Calculated properties

- Mn₃Ge [P6₃/mmc]: r²SCAN average DOS within approximately ±0.2 eV of the Fermi level 0.568 states/eV per atom, degree of spin polarisation around EF -9.88 %, highest spin magnetic moment among all atomic sites 3.276 Bohr magnetons; vs experimental value: ordered moment = 2.5 μB (for Mn, roughly, at 100 K, by neutron diffraction, on a powder)
- SrPdF₆ [R-3]: r²SCAN elastic constant C33 43.42 GPa, elastic constant C44 20.73 GPa, Poisson's ratio (Voigt–Reuss–Hill average) 0.342, polycrystalline longitudinal sound velocity 2.832 km/s, transverse elastic wave velocity in the polycrystal 1.386 km/s, θD from the mean sound velocity 187.8 K